A 2D sheet of ZrMo2O8 (zirconium(IV) molybdate) (in-plane uniaxial ε = +3.2%, ⊥ shortest lattice translation) was studied in MACE-MPA-0 (machine-learned potential), where its E(ε) − E(0) equals 4.505 meV atom⁻¹ and its uniaxial membrane stress (negative in compression) equals 1.647 N/m. Within GGA-PBEsol, Pb3 S2 Se1 [P-3m1] (-3% (0001) biaxial strain) is found to have a volume of 25.8 Å³ per atom. Ag2 Nb1 O6 Ta1 [R3] (+1% (0001) biaxial strain) was studied in HSE06@PBE, where its calculated E_gap equals 3.92 eV. Within MACE-MPA-0 (machine-learned potential), Al1 Ga1 O3 [Cm] (-3% (010) biaxial strain) is found to have an E(ε) − E(0) of 22.09 meV atom⁻¹ and an average in-plane normal stress (+ tensile, − compressive) of -11.84 GPa. In2GaAlS6 [Cm] was studied in MACE-MPA-0+D3(BJ) (machine-learned potential), where its compression modulus equals 66 GPa. Bi1 Ga4 Sb3 [P-43m] (+2.4% (001) biaxial strain) was studied in GGA-PBE, where its crystal density equals 5.596 g/cm³, its mean NN distance equals 2.733 angstrom, its shortest center-to-vertex distance in the Ga coordination polyhedron equals 2.726 angstrom, its d_max from Ga to its first coordination shell equals 2.781 angstrom and its relative change in the (001) interplanar spacing equals -2.158 %. Cd2 Hg1 Te3 [I-4m2] was studied in TASK, where its calculated minimum vertical band gap equals 1.195 eV. ZnSiN2 (zinc silicon nitride) [P3m1] (+2.4% (0001) biaxial strain) was studied in PBE+D3(BJ), where its volume equals 10.9 Å³ per atom. Within GGA-PBE, B2 RuAl [Pm-3m] (-2.4% biaxial strain in the (001) plane) is found to have a minimum optical phonon frequency ω_min at the Γ point (imaginary modes negative) of 317.2 cm-1. Within LDA (VWN), Ag1 Zr2 [I4/mmm] (under uniaxial strain of +1% in the [100] direction) is found to have a calculated E_gap of 0.00 eV. Within LDA, Mo1 N2 Zr1 [P3m1] is found to have an electronic density of states near the Fermi level (within about 0.4 eV) of 0.425 states/eV per atom. Within TPSS, MnTe (manganese monotelluride) [P63/mmc] (+3.6% (0001) biaxial strain) is found to have an average v_F of 2.836 10⁵ m/s and a maximum local spin moment of 3.943 μB. When MnTe (P63/mmc) is measured, the ordered moment is 4.62 μB (for Mn, at 2 K, by neutron diffraction, on a single crystal).